Task: estimate the BEEF-vdW result for Sc3TaCo4 (P4/mmm) (remark: doubtful: it includes the strain energy of another functional's geometry).
Answer: formation enthalpy -0.31 eV/atom

Q: What does r²SCAN give for La8Pd2Ag (C2/m)?
A: The formation enthalpy is -0.37 eV/atom.

Task: estimate the r²SCAN result for TiVN2 (R-3m) (uniaxial strain ∥ [11-20]: +2.4%).
Answer: volume 9.2 Å³/atom

Q: What does r²SCAN give for VB3 (R-3m)?
A: The computed band gap Eg is 0.00 eV.

Task: estimate the EAM (force field) result for WAu4 (R-3m) (remark: without LO-TO splitting).
Answer: ω_max(Γ) 135 cm⁻¹

Task: estimate the MACE-MPA-0 (machine-learned potential) result for ZrAg2Ga (Fm-3m).
Answer: volume 18.1 Å³/atom

Q: What does WC give for BaTiS4 (C2/c) (+2% biaxial (100) strain at constant perpendicular cell length)?
A: The computed band gap Eg is 1.29 eV.

Task: estimate the GGA-PBEsol result for Mn2CoIn (F-43m) (remark: doubtful).
Answer: lattice parameter a 5.967 Å, ρ 8.867 g cm⁻³, mean distance to the closest neighbouring atom 2.584 Å, shortest bond length from Co to its first coordination sphere 2.584 Å and longest center-to-vertex distance in the Co coordination polyhedron 2.584 Å
Experiment gives it a = 6.142 Å (polycrystal, powder XRD).

Q: What does r²SCAN give for PtTi4Al5 (P4/m) (uniaxially strained by +2.4% along [001], zero transverse strain)?
A: The mean distance to the closest neighbouring atom is 2.695 Å, the shortest bond length from Pt to its first coordination sphere is 2.599 Å and the longest center-to-vertex distance in the Pt coordination polyhedron is 2.599 Å.

Q: What does optB88-vdW give for PbHg4SeTe4 (Imm2)?
A: The reciprocal of the direction-averaged inverse hole effective mass is 2.079 m_e.

Task: estimate the GGA-PBEsol result for Nd2FeNiO6 (P4/mmm).
Answer: volume 10.6 Å³/atom

Task: estimate the rev-vdW-DF2 result for Sb3InTe6 (R3m).
Answer: formation enthalpy -0.16 eV/atom

Q: What does r²SCAN give for AlFe2Si (Fm-3m)?
A: The formation enthalpy is -0.22 eV/atom.

Q: What does LDA give for InSb (Cmcm)?
A: The near-Fermi-level density of states (DOS, window half-width ≈ 0.4 eV) is 0.392 states/eV per atom.

Q: What does DD-r²SCANH give for TlGaCl6 (C2)?
A: The lowest photon energy hν with α ≥ 10 μm⁻¹ is 5.140 eV, the optical reflectivity at a wavelength of 589 nm is 9.175 %, the RI at 589 nm is 1.869, the optical extinction coefficient at a wavelength of 589 nm is 0.000, the RI at 193 nm is 2.109 and the optical extinction coefficient at a wavelength of 193 nm is 0.485.

Q: What does PBEsol+DMFT give for Na2CdMnCl6 (R3)?
A: The largest long-lived d-shell local moment in the paramagnetic state is 4.853 μB and the highest instantaneous on-site magnetic moment of the d electrons is 4.868 μB.

Task: estimate the MGGAC result for FeMnO3 (P21/m).
Answer: magnetic moment per atom 1.40 μB/atom

Q: What does HISS give for Lu2Co3NiSi4 (I212121) (remark: doubtful: it includes the strain energy of another functional's geometry)?
A: The relative energy E_rel (reference: C222 ordering) is -0.479 meV per atom.

Task: estimate the HSE03+SOC result for B4NP2As (P3m1) (7.5 GPa).
Answer: computed band gap Eg 0.42 eV

Task: estimate the mBEEF result for Mn5FeCo6 (Cmmm).
Answer: magnetic moment per atom 2.16 μB/atom

Task: estimate the LDA result for VHf2Pt2S10 (P-3m1).
Answer: maximum site-projected spin moment 1.024 μB

Task: estimate the r²SCAN+rVV10 result for In2ZrSe3 (P21/m) (+1.2% isotropic strain within the (010) plane).
Answer: lattice parameter a 8.250 Å, b 3.850 Å, c 10.57 Å, ρ 5.570 g cm⁻³, mean distance to the closest neighbouring atom 2.775 Å and shortest bond length from In to its first coordination sphere 2.950 Å

Q: What does r²SCAN give for KTlAu2I4 (I222) (-3.6% biaxial (010) strain at constant perpendicular cell length) (remark: doubtful)?
A: The electron effective mass m* is 0.92 m_e.

Task: estimate the r²SCAN result for ZrTaCoNi3 (Cm) (Cm ordering, 42% unlike pairs).
Answer: volume 13.1 Å³/atom

Q: What does MACE-MPA-0 (machine-learned potential) give for hcp Cu (P63/mmc) (+3% isotropic strain within the (0001) plane)?
A: The total energy per atom referenced to zero strain is 15.88 meV per atom and the mean biaxial stress (tension positive) is 6.509 GPa.

Q: What does GLLB-SC give for C4H5N3Se (P-1)?
A: The reciprocal of the direction-averaged inverse hole effective mass is 4.396 m_e.

Task: estimate the HSE result for CdZn3Se4 (I-42m).
Answer: volume 24.5 Å³/atom

Q: What does r²SCAN give for NaLiCoS2 (Cm)?
A: The volume is 17.6 Å³/atom.

Q: What does r²SCAN give for ordered Hg0.375Cd0.625S0.875Se0.125 (P3m1) (with the lattice vectors of Hg3Zn5S7Se)?
A: The reciprocal of the direction-averaged inverse hole effective mass is 0.298 m_e.

Task: estimate the PBEsol+D3 result for C8H14O4 (P1) (remark: doubtful).
Answer: electron effective mass m* 6.79 m_e

Task: estimate the r²SCAN result for Mg3La3Pt2Pd (P-62m) (+1% biaxial strain in the (0001) plane, other dimensions held).
Answer: computed band gap Eg 0.00 eV

Task: estimate the HSE result for AgIn6Sn (P4/mmm).
Answer: computed band gap Eg 0.00 eV